GW (G0W0@PBE) run on lanthanum yttrium oxide (LaYO3) in #156 finished: computed smallest valence-to-conduction band gap at the same k-point = 6.282 eV
GGA-PBE run on CaB2SnO6 in #148, P = 8 GPa finished: computed smallest valence-to-conduction band gap at the same k-point = 4.553 eV
r²SCAN run on ZrSeTe, free-standing 2D crystal finished: computed smallest valence-to-conduction band gap at the same k-point = 0.703 eV
GW (G0W0@PBE) run on YLiOS in #156 finished: computed smallest valence-to-conduction band gap at the same k-point = 4.098 eV
GGA-PBE run on LiNbO3-type ZnTiO3 in R3c, +0.5% uniaxial strain along [1-100] finished: computed smallest valence-to-conduction band gap at the same k-point = 2.927 eV [experiment: unstrained ZnTiO3 (R-3): band gap = 3.06 eV]
HSE run on HfSeTe, free-standing 2D crystal, biaxially strained in plane by +3.6% finished: computed smallest valence-to-conduction band gap at the same k-point = 0.818 eV
HSE06@PBE run on CdCl2 in P42/mnm finished: computed smallest valence-to-conduction band gap at the same k-point = 3.821 eV [experiment: CdCl2 (R-3m): band gap = 6.4 eV (single crystal, near-normal-incidence reflectance)]
r²SCAN run on InLu3O6 in Pm finished: computed smallest valence-to-conduction band gap at the same k-point = 2.589 eV
HSE06@PBE run on B6P5N in #8 finished: computed smallest valence-to-conduction band gap at the same k-point = 2.675 eV
PBE+D3(BJ) run on LiF2H in #166, +1% (0001) biaxial strain finished: computed smallest valence-to-conduction band gap at the same k-point = 8.343 eV
HSE06@PBE run on Ga2B2N3As in #25, P = 4 GPa finished: computed smallest valence-to-conduction band gap at the same k-point = 1.231 eV
GGA-PBE run on ScAl2N3 in #8 finished: computed smallest valence-to-conduction band gap at the same k-point = 3.523 eV
GW (G0W0@PBE) run on α-lithium aluminate, uniaxially strained by +0.8% along [1-100] finished: computed smallest valence-to-conduction band gap at the same k-point = 8.867 eV
HSE06@PBE run on ordered Cd0.25Zn0.75Se in #215, -0.8% (001) biaxial strain finished: computed smallest valence-to-conduction band gap at the same k-point = 2.031 eV [experiment: Cd0.25Zn0.75Se (alloy, F-43m): band gap = 2.46 eV (film, 15 K, photoluminescence)]
GW (G0W0@PBE) run on zinc blende silicon carbide, (001) in-plane biaxial strain of +1%, no out-of-plane cell relaxation finished: computed smallest valence-to-conduction band gap at the same k-point = 5.541 eV [experiment: unstrained SiC (cubic, F-43m): smallest direct gap = 6.0 eV (300 K)]
WC run on ordered AlP0.5As0.5 in #160, -1.2% (0001) biaxial strain finished: computed smallest valence-to-conduction band gap at the same k-point = 2.071 eV